Computed values

We ran PET-OMat-S (machine-learned potential) on ZrPbTe3 (P63/mmc) and found that its lowest zone-center optical phonon frequency (negative if imaginary) is -82.27 1/cm.
We ran PBEsol on hexagonal lanthanum(III) oxide (-0.8% (0001) biaxial strain) and found that its lowest zone-center optical phonon frequency (negative if imaginary) is 103.7 1/cm.
We ran MACE-MPA-0 (machine-learned potential) on TaZrSi4 (P2) and found that its lowest zone-center optical phonon frequency (negative if imaginary) is 110.3 1/cm.
We ran PBEsol on Cd3F2Br2Cl2 (Fmmm) and found that its lowest zone-center optical phonon frequency (negative if imaginary) is -32.00 1/cm and its orientationally averaged electronic relative permittivity εr,∞ is 3.152.
When NiMnCo (P3m1) is calculated with SevenNet-0 (machine-learned potential), the lowest zone-center optical phonon frequency (negative if imaginary) is 114.8 1/cm.
We ran PBE on Al2GaPAs2 (I-4m2) (+3% (001) biaxial strain) and found that its lowest zone-center optical phonon frequency (negative if imaginary) is 84.69 1/cm.
We ran PET-OMat-S (machine-learned potential) on Al4CuRu (P4/nmm) (-1% (001) biaxial strain) and found that its lowest zone-center optical phonon frequency (negative if imaginary) is 42.20 1/cm.
We ran PBEsol on GeO2 (I41/amd) and found that its lowest zone-center optical phonon frequency (negative if imaginary) is 191.5 1/cm and its orientationally averaged electronic relative permittivity εr,∞ is 4.037. When GeO2 (P42/mnm) is measured, the electronic permittivity is 4.4 (along c).
When titanium(IV) telluride (Fd-3m) is calculated with PET-OMAD-S (machine-learned potential), the lowest zone-center optical phonon frequency (negative if imaginary) is 72.79 1/cm.
When B20 cobalt monosilicide (P213) is calculated with GFN1-xTB (tight binding), the lowest zone-center optical phonon frequency (negative if imaginary) is 167.2 1/cm.
When B1 hafnium(IV) carbide (+1.5% (110) biaxial strain) is calculated with MACE-MPA-0 (machine-learned potential), the lowest zone-center optical phonon frequency (negative if imaginary) is 342.4 1/cm.
When ordered Sn0.2Si0.8C (I-4m2) (+0.75% (001) biaxial strain) is calculated with PBE, the lowest zone-center optical phonon frequency (negative if imaginary) is 141.1 1/cm.